First-principles data

With DFT-LDA, we obtain for Sn₂CuBaGe (I4mm, no. 107) (remark: doubtful: it includes the strain energy of another functional's geometry) a ΔH_mix relative to BaCuSn₃ (I4mm) and BaCuGe₃ (I4mm) of 7.814 meV per atom.
Calculations on SnPbSe₂ (P4/mmm, no. 123) (+0.8% biaxial strain in the (001) plane) with r2SCAN meta-GGA yield an average volume per atom of 29 Å³ per atom.
Calculations on NiFe₅ (P4/mmm, no. 123) (+3% uniaxial strain along [001], other dimensions held) with PET-OMat-S (machine-learned potential) (remark: not the ground state) yield a lowest optical-branch frequency at the BZ center (negative for an imaginary mode) of 70.72 1/cm.
Calculations on Pb₂MgSe₃ (P-3m1, no. 164) (-2.4% biaxial strain in the (0001) plane) with GGA-PBEsol yield a strain energy of 8.009 meV per atom and a mean in-plane normal stress in the tension-positive convention of -2.103 GPa.
Calculations on Al₂CuAgTe₄ (I-42m, no. 121) with PET-OMAD-S (machine-learned potential) yield a formation energy of -0.3 eV per atom.
With MACE-MPA-0 (machine-learned potential), we obtain for ScPtPdIn (Imm2) an average volume per atom of 18 Å³ per atom.
Calculations on PbCsBr₃ (I4/mcm, no. 140) (+1.6% biaxial strain in the (110) plane) with revM06 yield a theoretical minimum direct band gap of 4.152 eV.
Calculations on GaSe (Fm-3m, no. 225) with rev-vdW-DF2 yield an average volume per atom of 21 Å³ per atom. Experimentally, GaSe (P63/mmc) has a volume of 24.24 Å³/atom (diffraction).
Calculations on NbMoGe4 (C2/m) with HSE06 hybrid DFT yield a lowest optical-branch frequency at the BZ center (negative for an imaginary mode) of 148.1 1/cm.
With r2SCAN meta-GGA, we obtain for Ru₃TiC (Pm-3m, no. 221) (on the lattice of ZrRu3C) an average distance from each atom to its closest neighbor of 2.205 angstrom and an average of the 12 shortest interatomic distances from the Ti site of 2.879 angstrom.
With DFT-LDA, we obtain for SbS₂ (C2/m, no. 12) (+1% biaxial strain in the (001) plane) an average volume per atom of 22 Å³ per atom.
With SevenNet-0 (machine-learned potential), we obtain for ordered MgSb₀.₅As₁.₅ (C2, no. 5) a formation energy of -0.3 eV per atom.
Calculations on Cs2PbBr4 (C2/m) (+2% biaxial strain in the (010) plane) with r2SCAN meta-GGA yield a lowest optical-branch frequency at the BZ center (negative for an imaginary mode) of 35.08 1/cm, a ⟨ε∞⟩ of 3.291 and a directionally averaged long-wavelength refractive index of 1.814.
Calculations on Te₂SeSO₈ (Cm, no. 8) with r²SCAN+D4 yield an electron effective mass of 0.56 mₑ.
With PET-OMat-S (machine-learned potential), we obtain for Ga₃B₂As₄Sb (Imm2, no. 44) a formation energy of 0.0 eV per atom.
With DFT-LDA, we obtain for SnHg₃SeTe₃ (P4/mmm, no. 123) a D(E) averaged from about 0.2 eV below to about 0.2 eV above EF of 0.456 states/eV per atom, a shear modulus (VRH average) of 24.87 GPa, an aggregate Young's modulus Y (VRH) of 65.68 GPa, a single-crystal elastic constant C11 of 89.99 GPa, a single-crystal elastic constant C12 of 54.06 GPa and a single-crystal elastic constant C13 of 35.33 GPa.
With PET-MAD-S 1.6 (machine-learned potential), we obtain for GaPdYMg (F-43m, no. 216) a shear modulus (VRH average) of 21.72 GPa, an aggregate Young's modulus Y (VRH) of 59.41 GPa, a single-crystal elastic constant C11 of 99.99 GPa, a single-crystal elastic constant C12 of 62.02 GPa, a single-crystal elastic constant C44 of 23.77 GPa and a VRH Poisson's ratio of 0.367.
Calculations on Al₂SiGeTe₆ (Cm, no. 8) with r²SCAN+rVV10 yield an average volume per atom of 30 Å³ per atom.
Calculations on TiSi₂C₃ (P3m1, no. 156) (-3% uniaxial strain along [0001]) with GW (G0W0 from r²SCAN) yield a theoretical minimum direct band gap of 2.038 eV.
Calculations on Ba₃As₂O₈ (R-3m, no. 166) with HSE06 hybrid DFT yield a theoretical band gap of 6.3 eV.
Calculations on AlGaBP₃ (Imm2, no. 44) with GGA-PBEsol (remark: doubtful) yield a ⟨ε∞⟩ of 10.33, a directionally averaged lattice thermal conductivity κL at 300 K of 36.70 W/m-K, an isotropic average of the lattice thermal conductivity tensor at 300 K in the absence of isotopic disorder of 37.91 W/m-K and a directionally averaged long-wavelength refractive index of 3.214.
Calculations on Al₃Ga₂N₃P₂ (R3m, no. 160) (at 2.5 GPa) with HSE06 hybrid DFT yield an average volume per atom of 14 Å³ per atom.
Calculations on VY₄P₂Se (P2/m, no. 10) with r²SCAN+D3(BJ) yield a net magnetization of 0.5 μB/atom.
Calculations on MgZn2SeTe2 (P3m1) (on the lattice of CdZn2SeTe2) with r²SCAN+D3(BJ) yield a theoretical band gap of 1.2 eV.